DFT results

cubic strontium difluoride by r2SCAN+D3 → isotropic shear modulus 36.0 GPa, isotropic Young's modulus 93.3 GPa, isotropic Poisson's ratio 0.296, elastic constant C11 130 GPa, elastic constant C12 49.6 GPa, elastic constant C13 49.6 GPa; vs experiment: shear modulus 34.91 GPa (fluorite, 295 K, Hill average of single-crystal constants, ultrasonic pulse), Young's modulus 90 GPa (cubic, polycrystal, 293 K), Poisson's ratio 0.29 (cubic, polycrystal, 293 K), C11 124.8 GPa (298 K, ultrasonic pulse superposition), C12 44.63 GPa (single crystal, 300 K)
double perovskite Cs2NaFeCl6 [Fm-3m] by vdW-DF-cx → lattice constant a 10.300 Å; vs experiment: a = 10.333 Å (X-ray powder diffraction)